Within r2SCAN, CaSnO₃ [No. 140] is found to have a volume of 12.5 Å³ per atom. When CaSnO3 (Pm-3m) is measured, the volume is 10.97 Å³/atom (diffraction).
Within PBEsol, Mg₂Ir₆B [No. 225] is found to have a volume of 13.8 Å³ per atom.